monoclinic CuAgSi4P6 in Cm, #8
functional: PBEsol
cell length a: 6.510 Å
cell parameter along the b axis: 11.14 Å
lattice parameter c: 6.510 Å
density: 3.534 g cm⁻³
mean distance to the closest neighbouring atom: 2.244 Å
cell angle beta (conventional cell): 110.8 degrees

cubic VCo in Pm-3m, #221, +1.5% uniaxial strain along [111]
functional: PBEsol
cell length a: 2.863 Å
density: 7.779 g cm⁻³
mean distance to the closest neighbouring atom: 2.468 Å
shortest bond length from V to its first coordination sphere: 2.468 Å
maximum distance from V to its first-shell neighbors: 2.511 Å
strain averaged over the two transverse directions: -0.447 %

In3GaNAs3 in R3m, at 4 GPa
functional: r2SCAN
cell length a: 3.988 Å
lattice parameter c: 39.79 Å
density: 5.935 g cm⁻³
mean distance to the closest neighbouring atom: 2.395 Å
shortest bond length from In to its first coordination sphere: 2.135 Å
maximum distance from In to its first-shell neighbors: 2.568 Å

Zr2B3 in Cmcm, +2% uniaxial strain along [001]
functional: r2SCAN
cell length a: 3.527 Å
cell parameter along the b axis: 20.38 Å
lattice parameter c: 3.262 Å
density: 6.085 g cm⁻³
mean distance to the closest neighbouring atom: 2.126 Å
shortest bond length from B to its first coordination sphere: 1.834 Å

monoclinic Pb5Sn2S7 in C2/m, #12, at 2 GPa
functional: r2SCAN
cell length a: 13.12 Å
cell parameter along the b axis: 5.871 Å
lattice parameter c: 9.276 Å
density: 7.036 g cm⁻³
mean distance to the closest neighbouring atom: 2.897 Å

hexagonal Mg3Y3CuSi2 in P-62m, #189
functional: PBEsol
cell length a: 7.139 Å
lattice parameter c: 4.209 Å
density: 4.106 g cm⁻³
mean distance to the closest neighbouring atom: 2.814 Å

trigonal Hf2Sn3S2Se8 in P3m1, #156, +1.5% biaxial strain in the (0001) plane
functional: HSE06+D3
cell length a: 3.810 Å
lattice parameter c: 31.21 Å
density: 5.964 g cm⁻³
mean distance to the closest neighbouring atom: 2.663 Å
shortest bond length from Sn to its first coordination sphere: 2.608 Å
maximum distance from Sn to its first-shell neighbors: 2.698 Å

Bi2GeO5 in Cmc21, -2% biaxial strain in the (100) plane
functional: r2SCAN
cell length a: 15.96 Å
cell parameter along the b axis: 5.411 Å
lattice parameter c: 5.292 Å
density: 8.291 g cm⁻³
mean distance to the closest neighbouring atom: 1.965 Å
shortest bond length from O to its first coordination sphere: 1.734 Å
expt.: Bi2GeO5 (Cmc21): a = 15.667, b = 5.493, c = 5.376 Å (diffraction, on the paper's own axes)

cubic Li4HF3 in Pm-3m, #221, -1.5% uniaxial strain along [111]
functional: HSE06
cell length a: 3.998 Å
density: 2.229 g cm⁻³
mean distance to the closest neighbouring atom: 1.999 Å
shortest bond length from Li to its first coordination sphere: 1.999 Å
maximum distance from Li to its first-shell neighbors: 1.999 Å
strain averaged over the two transverse directions: 0.207 %

C4H20B4Cl2N2O6 in P-1, at 0.5 GPa
functional: HSE06+D3
cell length a: 5.160 Å
cell parameter along the b axis: 8.540 Å
density: 1.468 g cm⁻³
mean distance to the closest neighbouring atom: 1.151 Å
shortest bond length from Cl to its first coordination sphere: 2.054 Å
maximum distance from Cl to its first-shell neighbors: 2.153 Å

monoclinic ordered Hf0.5Zr0.5S3 in Pm, #6
functional: r²SCAN+D3(BJ)
cell length a: 5.113 Å
cell parameter along the b axis: 3.608 Å
lattice parameter c: 8.970 Å
density: 4.676 g cm⁻³
mean distance to the closest neighbouring atom: 2.326 Å
cell angle beta (conventional cell): 97.30 degrees

rhombohedral KYIn2Cl6 in R3, #146, R3 order with 40% unlike pairs
functional: r2SCAN
cell length a: 7.886 Å
lattice parameter c: 17.82 Å
density: 2.961 g cm⁻³
mean distance to the closest neighbouring atom: 2.780 Å

hexagonal TiO2 in P6_3/mmc, #194, at 6 GPa
functional: PBEsol
cell length a: 5.797 Å
lattice parameter c: 9.436 Å
density: 1.932 g cm⁻³
mean distance to the closest neighbouring atom: 1.773 Å
shortest bond length from O to its first coordination sphere: 1.773 Å
maximum distance from O to its first-shell neighbors: 1.773 Å
expt.: TiO2 (rutile, P42/mnm) at ambient pressure: density 4.26 g/cm³ (white pigment)

monoclinic NbWGe2Si2 in C2/m, #12
functional: r2SCAN
cell length a: 8.765 Å
cell parameter along the b axis: 3.299 Å
lattice parameter c: 6.609 Å
density: 8.950 g cm⁻³
mean distance to the closest neighbouring atom: 2.668 Å
cell angle beta (conventional cell): 111.8 degrees

TiTeSe2 in Pm
functional: r²SCAN+D3(BJ)
cell length a: 5.495 Å
cell parameter along the b axis: 3.569 Å
lattice parameter c: 9.537 Å
density: 5.989 g cm⁻³
mean distance to the closest neighbouring atom: 2.573 Å
cell angle beta (conventional cell): 98.73 degrees

orthorhombic V2Cu in Fmmm, #69, +1.6% biaxial strain in the (001) plane
functional: r2SCAN
cell length a: 3.221 Å
cell parameter along the b axis: 3.902 Å
lattice parameter c: 12.28 Å
density: 7.121 g cm⁻³
mean distance to the closest neighbouring atom: 2.530 Å
shortest bond length from V to its first coordination sphere: 2.530 Å

monoclinic In2C3N6 in C2/m, #12
functional: r2SCAN
cell length a: 13.61 Å
cell parameter along the b axis: 3.620 Å
lattice parameter c: 5.185 Å
density: 4.547 g cm⁻³
mean distance to the closest neighbouring atom: 1.394 Å
cell angle beta (conventional cell): 90.23 degrees

monoclinic SnSi4Ge4C in Cm, #8, +2.25% biaxial strain in the (100) plane
functional: r2SCAN
cell length a: 19.91 Å
cell parameter along the b axis: 3.888 Å
lattice parameter c: 5.544 Å
density: 4.290 g cm⁻³
mean distance to the closest neighbouring atom: 2.260 Å
shortest bond length from Ge to its first coordination sphere: 2.384 Å

orthorhombic MoRu4Co3 in Cmm2, #35, at 4.5 GPa
functional: r2SCAN
cell length a: 5.303 Å
cell parameter along the b axis: 8.276 Å
lattice parameter c: 4.585 Å
density: 11.17 g cm⁻³
mean distance to the closest neighbouring atom: 2.547 Å
shortest bond length from Co to its first coordination sphere: 2.524 Å

BaVMnP2 in I-4m2
functional: PBEsol
remark: doubtful
cell length a: 3.771 Å
lattice parameter c: 13.07 Å
density: 5.452 g cm⁻³
mean distance to the closest neighbouring atom: 2.521 Å

hexagonal Mn3GeSn2 in P6/mmm, #191, no spin
functional: r2SCAN
cell length a: 5.024 Å
lattice parameter c: 4.514 Å
density: 7.992 g cm⁻³
mean distance to the closest neighbouring atom: 2.569 Å

AgBiS in P1, at 2 GPa
functional: PBEsol
cell length a: 4.303 Å
cell parameter along the b axis: 5.615 Å
lattice parameter c: 6.268 Å
density: 8.091 g cm⁻³
mean distance to the closest neighbouring atom: 2.532 Å
shortest bond length from Ag to its first coordination sphere: 2.412 Å

monoclinic WIr3Co2 in C2/m, #12, -2.25% uniaxial strain along [001]
functional: PBEsol
cell length a: 8.739 Å
cell parameter along the b axis: 2.696 Å
lattice parameter c: 7.306 Å
density: 18.53 g cm⁻³
mean distance to the closest neighbouring atom: 2.599 Å
shortest bond length from Ir to its first coordination sphere: 2.577 Å

CrMoN2 in P4/mmm, at 9 GPa
functional: PBEsol
cell length a: 2.954 Å
lattice parameter c: 4.141 Å
density: 8.086 g cm⁻³
mean distance to the closest neighbouring atom: 2.070 Å
shortest bond length from Mo to its first coordination sphere: 2.070 Å
maximum distance from Mo to its first-shell neighbors: 2.089 Å

triclinic C2H18CdN2O12S2 in P-1, #2, at 1 GPa
functional: rVV10
cell length a: 6.909 Å
cell parameter along the b axis: 7.177 Å
lattice parameter c: 7.367 Å
density: 2.225 g cm⁻³
mean distance to the closest neighbouring atom: 1.194 Å
shortest bond length from Cd to its first coordination sphere: 2.293 Å
expt.: C2H18CdN2O12S2 (P-1): a = 6.911, b = 7.306, c = 7.363 Å (single crystal, 293 K, single-crystal X-ray diffraction, on the paper's own axes)

In2Ga3P4As in Cm, at 6 GPa
functional: HSE06
cell length a: 12.99 Å
cell parameter along the b axis: 3.906 Å
lattice parameter c: 9.630 Å
density: 4.966 g cm⁻³
mean distance to the closest neighbouring atom: 2.361 Å
shortest bond length from Ga to its first coordination sphere: 2.307 Å

tetragonal SrMgCoGa2 in P4/mmm, #123, spins alternating (001) planes
functional: PBEsol
cell length a: 4.602 Å
lattice parameter c: 4.766 Å
density: 5.105 g cm⁻³
mean distance to the closest neighbouring atom: 2.508 Å

monoclinic Y6As5S in C2/m, #12, +3% biaxial strain in the (001) plane
functional: r2SCAN
cell length a: 7.289 Å
cell parameter along the b axis: 12.62 Å
lattice parameter c: 6.964 Å
density: 5.199 g cm⁻³
mean distance to the closest neighbouring atom: 2.920 Å
shortest bond length from Y to its first coordination sphere: 2.911 Å

monoclinic Pd2GeS6 in C2/m, #12
functional: r²SCAN+D3(BJ)
cell length a: 14.76 Å
cell parameter along the b axis: 3.464 Å
lattice parameter c: 6.939 Å
density: 4.580 g cm⁻³
mean distance to the closest neighbouring atom: 2.376 Å
cell angle beta (conventional cell): 102.4 degrees

VPt2S2Se4 in P3m1, no spin
functional: r²SCAN+D3(BJ)
cell length a: 3.550 Å
lattice parameter c: 16.75 Å
density: 7.460 g cm⁻³
mean distance to the closest neighbouring atom: 2.463 Å

tetragonal AuAg8 in I4/mmm, #139, +1% biaxial strain in the (001) plane
functional: r2SCAN
cell length a: 8.822 Å
lattice parameter c: 4.033 Å
density: 11.22 g cm⁻³
mean distance to the closest neighbouring atom: 2.894 Å
shortest bond length from Ag to its first coordination sphere: 2.894 Å
maximum distance from Ag to its first-shell neighbors: 2.943 Å

hexagonal Hf6CoGa2 in P-62m, #189, at 12 GPa
functional: r2SCAN
cell length a: 7.518 Å
lattice parameter c: 3.218 Å
density: 13.38 g cm⁻³
mean distance to the closest neighbouring atom: 2.662 Å
shortest bond length from Co to its first coordination sphere: 2.488 Å
maximum distance from Co to its first-shell neighbors: 2.488 Å